Simulation summary

Compound; Space group; System; Functional; Remark; Result; experimental value
IrNiSi2(010); Pmc2_1, no. 26; 17.9 Å film; PW91; -; work function 4.73 eV; -
ordered Mo0.5W0.5Si2; Cmmm, no. 65; -; PBE; -; "density 7.960 g/cm³; mean distance to the nearest neighbour 2.608 Å; lattice constant a 4.558 Å; lattice constant b 7.871 Å; lattice constant c 4.560 Å; mean distance from W to its 10 nearest neighbours 2.627 Å"; -
CsVBr3; P6_3/mmc, no. 194; neutral vanadium vacancy defect, 30-atom cell; PBEsol; not the ground state; "net spin moment of the cell 13 μB; largest spin moment on one atom 2.260 μB"; -
SnGe3S6Se2; R-3m, no. 166; -; LDA; doubtful: differences from other cells or methods may come from unequal k-meshes, smearings or other settings; elastic constant C44 26.77 GPa; -
Zn2Sn3O8; P6_3mc, no. 186; substitutional In on the Zn site (6-fold site), 1 in 4; PBEsol; -; "lattice constant a 6.319 Å; lattice constant c 9.539 Å; mean distance from the doped site to its 6 nearest neighbours 2.206 Å; change in volume per atom 4.207 %"; -
AlGaO3; R3c, no. 161; -; LDA; -; volume 8.9 Å³/atom; -
WC-type TaN(11-20); -; 5.9 Å film; PBEsol; -; surface energy 3.38 J/m2; -
O1-CoO2; P-3m1; sheet, 2 layers; optB88-vdW; -; "density of states within about 0.2 eV of the Fermi level 0.818 states/eV per atom; spin polarisation near the Fermi level -67.13 %; largest spin moment on one atom 0.698 μB"; -
Nb6AsP5; Imm2; (010) surface, 15.1 Å film; PET-OMAD-S (machine-learned potential); -; surface energy 2.91 J/m2; -
Ta4Nb4SiCN4; C222, no. 21; -; PBE; -; density of states within about 0.4 eV of the Fermi level 0.425 states/eV per atom; -
RhAuPb4(100); I422, no. 97; 14.2 Å film; PBEsol; -; work function 3.77 eV; -
ordered WSe0.5Te1.5; C2/m, no. 12; ultrathin sheet, 1 layer; HSE06@PBE; doubtful; electron affinity 3.02 eV; -
WMo2; -; (001) film, about 13 Å thick ({110} on the underlying cubic axes), with Co for the outermost Mo; PBEsol; -; "mean distance to the nearest neighbour 2.514 Å; height between the outermost atoms 10.34 Å; distance from a replaced site to the nearest atom of the rest of the film 2.416 Å"; -
ordered In0.5Ga0.5Se; P-3m1, no. 164; ultrathin sheet, 1 layer; r²SCAN+D4; doubtful: it includes the strain energy of another functional's geometry; formation energy -0.60 eV/atom; -
PdCoOSe(11-20); R3m, no. 160; 9.5 Å film; PBE; -; "mean distance to the nearest neighbour 2.018 Å; distance between the film's outermost nuclei 9.167 Å; shortest distance between two atoms 1.760 Å"; -
HfTi2(11-20); P-6m2, no. 187; 11.6 Å film; PBE+rVV10L; -; calculated band gap 0.00 eV; -
Si2CO2; -; substitutional Ga on the Si site in a sheet, 1 in 8; PBE+D3(BJ); doubtful; "net spin moment of the cell 0.286 μB; largest spin moment on one atom 0.055 μB"; -
Sc2Te3; R-3m, no. 166; neutral Te vacancy defect (3-fold site), 35-atom cell; LDA; doubtful; net spin moment of the cell 0.071 μB; -
Y2C2IBr; Cm, no. 8; ultrathin sheet, 2 layers; PBE+D3(BJ); -; "mean distance to the nearest neighbour 2.210 Å; height between the outermost atoms 16.91 Å; mean spacing of the layers 10.10 Å"; -
InScO3; C2/m, no. 12; -; PBEsol; -; shortest distance between two atoms 1.985 Å; -
ScAlO3; R3c, no. 161; -; optB88-vdW; -; "calculated widest gap near the Fermi level 4.680 eV; calculated gap between filled and empty levels 4.680 eV"; -
Sc2GaAlN4; P4/mmm; -; MACE-MPA-0 (machine-learned potential); -; "shear modulus (Hill average) 123.6 GPa; Young's modulus (Hill average) 306.8 GPa; elastic constant C11 417.2 GPa; elastic constant C12 71.65 GPa; elastic constant C13 131.4 GPa; elastic constant C33 286.9 GPa"; -
NaBaBi; P31m, no. 157; neutral Bi vacancy defect (next to 6 Ba and 3 Na), 27-atom cell, from the pure elements; PET-OMat-S (machine-learned potential); -; formation energy 2.73 eV; -
L12 PtFe3(111); -; 6.5 Å film; PBE; -; "mean distance to the nearest neighbour 2.620 Å; distance between the film's outermost nuclei 4.342 Å; shortest distance between two atoms 2.605 Å"; -
ordered Cd0.75Zn0.25Se(010); Cm, no. 8; 8.4 Å film; PBEsol; -; "mean distance to the nearest neighbour 2.502 Å; distance between the film's outermost nuclei 7.100 Å; shortest distance between two atoms 2.374 Å"; -
body-centered cubic Ta(110); -; 13.9 Å film; EAM (force field); -; surface energy 1.76 J/m2; Ta (Im-3m): mean surface energy 2.5 J/m² (solid-vapor, at the melting point)
CsCl-type CsBr; Pm-3m; (110) surface, 9.0 Å film; HSE06@PBE; -; ionization energy 6.01 eV; CsBr (Pm-3m): ionisation energy 7.29 eV (photoelectric threshold)
Cd4HfSnO8; P2/m, no. 10; -; MACE-MPA-0 (machine-learned potential); -; formation energy -1.84 eV/atom; -
ordered Sn0.5Ge0.5C; P2_1/m, no. 11; -; PET-OMat-S (machine-learned potential); -; formation energy 0.65 eV/atom; -
In2GaP2As(010); Imm2, no. 44; 18.4 Å film; LDA; -; ionization energy 5.14 eV; -
Hf3P2; Pnma, no. 62; -; PBEsol; -; "lattice constant a 10.09 Å; lattice constant b 3.552 Å; lattice constant c 9.760 Å"; a = 10.128, b = 3.571, c = 9.868 Å (293 K, diffraction, on the paper's own axes)
ordered InSe0.5S0.5; P3m1, no. 156; ultrathin sheet, 2 layers; PET-OMAD-S+D3(BJ) (machine-learned potential); -; cleavage energy 0.53 J/m2; -